DFT results

Q: What does GGA-PBE give for Mn₅Sn₃ (P6₃/mcm)?
A: The formation energy is 0.21 eV/atom.

Task: estimate the GFN1-xTB (tight binding) result for V₂CN (P4/mmm) (-2.4% biaxial strain in the (110) plane).
Answer: atomic volume 8.2 A^3/atom

Task: estimate the Tersoff (force field) result for GeSi₂ (I4̄m2) (+2% uniaxial strain along [001]).
Answer: atomic volume 21.0 A^3/atom

Task: estimate the WC result for ordered GaSb₀.₇₅P₀.₂₅ (P4̄3m) (remark: doubtful).
Answer: near-Fermi-level density of states (DOS, window half-width ≈ 0.2 eV) 0.015 states/eV per atom

Task: estimate the HSEsol result for ordered Sc₀.₅In₀.₅N (R3̄m) (at 4 GPa).
Answer: calculated lowest direct bandgap 3.627 eV

Q: What does DFT-LDA give for Hf₂Ti₅IrSi₈ (Pm) (+1.2% biaxial strain in the (010) plane)?
A: The near-Fermi-level density of states (DOS, window half-width ≈ 0.4 eV) is 0.505 states/eV per atom.

Q: What does PET-MAD-S 1.6 (machine-learned potential) give for YHfCu₂Si₄ (P4mm) (remark: without LO-TO splitting)?
A: The top zone-centre optical mode is 354 1/cm.

Q: What does PBE+D3(BJ) give for TiSn2S4Se2 (P-3m1) (+1.6% biaxial strain in the (0001) plane) (remark: doubtful: the gap is so narrow that the bands may be inverted)?
A: The reciprocal of the direction-averaged inverse hole effective mass is 0.645 m_0.

Task: estimate the GGA-PBEsol result for ordered In₀.₂₅Al₀.₇₅N (Cm) (remark: doubtful).
Answer: reciprocal of the direction-averaged inverse hole effective mass 0.811 m_0

Q: What does GGA-PBEsol give for Sc3Y2N5 (R-3m)?
A: The elastic constant C44 is 143.0 GPa, the Poisson's ratio from the Hill-averaged bulk and shear moduli is 0.204, the aggregate compressional wave velocity VP is 8.612 km/s, the transverse wave speed cT in a polycrystalline solid is 5.253 km/s and the Debye temperature from elastic constants is 745.9 K.

Q: What does PET-OMat-S (machine-learned potential) give for cubic Laves phase ZrNi₂ (at 6 GPa)?
A: The atomic volume is 13.5 A^3/atom.
In the lab, ZrNi2 (Fd-3m) at ambient pressure shows a volume of 13.84 Å³/atom (diffraction).

Q: What does MS2 give for spinel CoCr2O4 (Fd-3m)?
A: The calculated E_gap is 2.02 eV.
As measured, it has a band gap of 2.5 eV (single crystal, 10 K, optical conductivity onset from reflectivity).

Task: estimate the PET-OMAD-S (machine-learned potential) result for Ti5Nb (Pmm2).
Answer: formation energy 0.02 eV/atom

Task: estimate the GGA-PBE result for HfZrTiN₃ (Imm2).
Answer: atomic volume 11.2 A^3/atom

Q: What does GGA-PBE give for InGa₂Al₃P₆ (P31m) (remark: doubtful)?
A: The electron effective mass m* is 0.32 m_0.

Q: What does GGA-PBE give for ordered Sn₀.₁Si₀.₉ (I4̄m2)?
A: The calculated lowest direct bandgap is 0.299 eV.

Q: What does GW (G₀W₀@PBE) give for ordered In₀.₅Ga₀.₅P (P3m1) (+4.5% biaxial strain in the (0001) plane, other dimensions held)?
A: The calculated lowest direct bandgap is 0.757 eV.
In the lab, unstrained In0.5Ga0.5P (alloy, F-43m) shows a band gap of 1.9 eV (298 K, direct, disordered, lattice-matched to GaAs, spectroscopic ellipsometry).

Task: estimate the GGA-PBEsol result for cubic perovskite rubidium trifluorozincate (+0.75% shear strain between [110] and [001]).
Answer: calculated lowest direct bandgap 5.087 eV

Q: What does SevenNet-0 (machine-learned potential) give for CrTiHfN₃ (P3m1) (-2% biaxial strain in the (0001) plane)?
A: The E(ε) − E(0) is 9.777 meV atom⁻¹ and the direction-averaged in-plane stress σip (positive for tension) is -7.503 GPa.

Task: estimate the GGA-PBE result for Cu3Au-type Pt₃In (remark: without LO-TO splitting).
Answer: top zone-centre optical mode 174 1/cm

Task: estimate the GGA-PBEsol result for FePtPd₂ (Fm3̄m) (at 6 GPa).
Answer: net magnetic moment μ 0.95 Bohr magnetons per atom

Task: estimate the GGA-PBE result for ordered AlP₀.₆₂₅As₀.₃₇₅ (Pm) (remark: doubtful).
Answer: electron effective mass m* 0.35 m_0

Task: estimate the GGA-PBE result for a sheet of HfTeO2.
Answer: near-Fermi-level density of states (DOS, window half-width ≈ 0.2 eV) 0.218 states/eV per atom

Q: What does PET-OMat-S (machine-learned potential) give for K₂BiSbS₄ (C2/m)?
A: The atomic volume is 27.2 A^3/atom.

Task: estimate the HSE06 hybrid DFT result for Mn3S2Te (P3m1) (remark: not the ground state).
Answer: net magnetic moment μ 2.50 Bohr magnetons per atom

Task: estimate the GGA-PBEsol result for BaCu₂S₂ (I4/mmm) (-1% uniaxial strain along [100]).
Answer: wavenumber of the lowest-lying optical phonon at the Brillouin zone centre (negative if imaginary) 77.24 1/cm

Q: What does MACE-MPA-0 (machine-learned potential) give for KLaHf₂O₆ (Pmm2)?
A: The atomic volume is 14.1 A^3/atom.

Task: estimate the DFT-LDA result for MgIn3 (P4/mmm) (started as P4/mmm).
Answer: bulk modulus 46 GPa

Task: estimate the DFT-LDA result for Li₂InMg (Fm3̄m) (at 2 GPa).
Answer: near-Fermi-level density of states (DOS, window half-width ≈ 0.2 eV) 0.276 states/eV per atom, isotropic shear modulus μ (Hill approximation) 32.46 GPa, Young's modulus (Voigt–Reuss–Hill average) 79.18 GPa, elastic constant C11 66.11 GPa, elastic constant C12 37.56 GPa and elastic constant C44 55.71 GPa

Task: estimate the AM05 result for La₂FeScO₆ (P4/mmm) (at 10 GPa) (remark: doubtful).
Answer: highest spin magnetic moment among all atomic sites 2.118 μB

Task: estimate the r2SCAN meta-GGA result for PbZnSnSe₄ (I4̄) (-2% uniaxial strain along [001]).
Answer: E(ε) − E(0) 0.945 meV atom⁻¹ and uniaxial stress σ (positive in tension) -0.469 GPa

Task: estimate the MACE-MPA-0 (machine-learned potential) result for ordered Ba₀.₅Sr₀.₅TiO₃ (Fm3̄m) (+1.5% biaxial strain in the (001) plane, other dimensions held).
Answer: E(ε) − E(0) 6.952 meV atom⁻¹ and direction-averaged in-plane stress σip (positive for tension) 5.611 GPa